First-principles data

When a substitutional Ga impurity at the Si site (site 1 of 2) in ordered Ge1.5Si1.5N4 [C2, No. 5] (1/6 substitution) is calculated with LDA (remark: doubtful: it includes the strain energy of another functional's geometry), the substitutional energy is 2.9 eV.
Experimentally, ZrVP (Pnma) has a volume of 15.39 Å³/atom (diffraction). We ran PBEsol on ZrVP [Pnma, No. 62] and found that its average volume per atom is 15 Å3/atom.
We ran r2SCAN on MoP (molybdenum monophosphide) [P3m1, No. 156] and found that its mean density of states in a window of roughly ±0.4 eV centred on E_F is 0.379 states/eV per atom.
When CoNi3Ge2Si2 [Pm, No. 6] is calculated with PBEsol, the E_f is -0.4 eV per atom.
When a substitutional I impurity at the S site (next to 3 Ta) in TaWS4 [P-6m2, No. 187] (1/16 substitution) is calculated with optB86b-vdW, the mean density of states in a window of roughly ±0.4 eV centred on E_F is 0.256 states/eV per atom.
We ran PBEsol on the (11-20) Mg3SSeTe surface [P3m1, No. 156] (8.6 Å thin film) and found that its theoretical band gap E_g is 2.2 eV.
We ran PBEsol on GeHfN2O [Cm, No. 8] and found that its E_f is -1.4 eV per atom.
We ran PBE on CdTl3InAs4Se [R3m] and found that its mixing energy relative to CdIn4As4Se and CdTl4As4Se in the R3m structure is 4.202 meV per atom.
When InS (Pnnm) is measured, the band gap is 2.07 eV (β, orthorhombic, indirect). When orthorhombic InS [Pnnm] is calculated with GW (G₀W₀@PBE), the theoretical band gap E_g is 1.6 eV.
When the (110) surface of NiAgCu2 [P4mm] (7.6 Å film) is calculated with r2SCAN, the mean density of states in a window of roughly ±0.2 eV centred on E_F is 0.591 states/eV per atom.
We ran r2SCAN on the (1 0 0) PtCu3 surface [P2/m, No. 10] (4.2 Å thin film) and found that its work function φ is 5.3 eV.
Experiment gives Ru2B3 (P63/mmc) a volume of 9.36 Å³/atom (diffraction). We ran PET-MAD-S 1.6 (machine-learned potential) on Ru2B3 [P6_3/mmc, No. 194] and found that its average volume per atom is 9 Å3/atom.
When vacancy-ordered double perovskite cesium hexaiodozirconate is calculated with PET-OMat-S (machine-learned potential), the E_f is -1.4 eV per atom.
When an isolated sheet of HfSeTe [P3m1, No. 156] (number of layers: 3) is calculated with PBE+D3(BJ) (remark: doubtful), the work function φ is 4.8 eV.
When a substitutional Al impurity at the C site in dolomite CaMgC2O6 (1/8 substitution) is calculated with PBEsol, the theoretical width of the largest electronic gap close to E_F is 4.415 eV and the theoretical E_LUMO − E_HOMO is 0.168 eV.
We ran PBE on the (1 0 0) PtNi6 surface [C2/m, No. 12] (5.0 Å thin film) and found that its work function φ is 4.2 eV.